DFT results

| Compound | Space group | System | Functional | Result | observed |
|---|---|---|---|---|---|
| Na3MoO4 | P-1, no. 2 | - | r2SCAN+U | mean atomic volume 12.0 Å³ per atom | - |
| MgRuO4 (110) | P2/c, no. 13 | - | DFT-r2SCAN | γ_surf 0.77 J/m² | - |
| Ca4SiN4 | P2_1/c, no. 14 | neutral nitrogen vacancy, nitrogen chemical potential at its upper limit | DFT-r2SCAN | energy of formation 3.33 eV | - |
| WMnB2 | Amm2 | (013) surface | DFT-r2SCAN | γ_surf 3.01 J/m² | - |
| Sr6Ge2O | P2_1/c, no. 14 | - | r2SCAN+rVV10 | crystallographic density D_x 4.08 g/cm^3; energy relative to competing phases 71 meV per atom; cohesive energy 3.58 eV/atom | - |
| Sr2CrO5 | C2/m, no. 12 | - | r2SCAN+U | mean atomic volume 16.1 Å³ per atom | - |
| Ruddlesden–Popper Sr4Ti3O10 | - | potassium replacing strontium | the study of a defect (r2SCAN, against HSE06's band edges, with one trapped carrier's self-interaction removed) | defect formation enthalpy at mid-gap E_F under the growth conditions most favourable to the defect 0.37 eV | - |
| Ra2IrO5 | Pnma, no. 62 | - | DFT-HSE06 | calculated smallest valence-to-conduction band separation at the same k-point 1.99 eV | - |
| V4GaN2 (023) | Cmcm, no. 63 | - | DFT-r2SCAN | work function φ 4.06 eV | - |
| Pd2Ga | Pnma, no. 62 | - | DFT-r2SCAN | crystallographic density D_x 10.70 g/cm^3; energy relative to competing phases -35 meV per atom; cohesive energy 4.32 eV/atom; N(E_F) 0.40 per eV per atom | - |
| MnAsO4 | P21/c | - | r2SCAN+U | net magnetic moment μ 0.67 μ_B/atom | - |
| Rb2CrS3 | C2/c, no. 15 | - | r2SCAN+rVV10 | calculated energy band gap 0.56 eV | - |
| Sc3In | Pm-3m | - | DFT-r2SCAN | G 44 GPa; Young's modulus of elasticity 107 GPa | - |
| Ti3Nb2Ga3 (21-30) | P6_3/mcm, no. 193 | - | DFT-r2SCAN | work function φ 4.29 eV | - |
| LaSnO | P4/nmm, no. 129 | oxygen self-interstitial | DFT-r2SCAN | single-atom oxygen binding energy in the host 3.24 eV; change in cell volume induced by one extra oxygen atom 4.4 Å³; net cell magnetic moment change ΔM for one added O atom 0.00 Bohr magnetons | - |
| LiCoN | Pmma, no. 51 | - | DFT-r2SCAN | bulk elastic modulus 91 GPa | - |
| K2Hg6Sn | P-3m1, no. 164 | - | DFT-r2SCAN | crystallographic density D_x 8.91 g/cm^3; energy relative to competing phases 15 meV per atom; cohesive energy 1.09 eV/atom; N(E_F) 0.39 per eV per atom | - |
| CdI2 | I-42d, no. 122 | - | DFT-HSE06 | calculated energy band gap 3.35 eV | CdI2 (P63mc): band gap 3.47 eV (an indirect gap, at an unstated temperature, from the absorption edge) |
| Hf3SnC | Cmcm, no. 63 | - | DFT-PBEsol | G 83 GPa; Young's modulus of elasticity 210 GPa | - |
| Ag2CdO4 | I4_1/a, no. 88 | - | DFT-HSE06 | calculated energy band gap 2.15 eV | - |
| Hf3Al | P6_3/mmc, no. 194 | - | r2SCAN+rVV10 | elongation of the Wulff polyhedron 1.01; particle flatness (Wulff model) 1; percentage of total facet area from the dominant form in the equilibrium morphology 44 %; mean specific surface energy of the Wulff polyhedron 2.23 J/m²; formation energy of a 5 nm nanoparticle 0.105 eV/atom; Wulff shape sphericity Ψ 0.96 | - |
| Ca5VO6 | C2/m | - | DFT-r2SCAN | mean atomic volume 13.0 Å³ per atom | - |
| Zr5Hg3 (001) | I4/mcm, no. 140 | - | DFT-r2SCAN | γ_surf 1.45 J/m² | - |
| CaGeO3 perovskite | Pnma, no. 62 | - | G₀W₀@r2SCAN, before the exciton | calculated G0W0 band gap without excitonic effects 4.54 eV | - |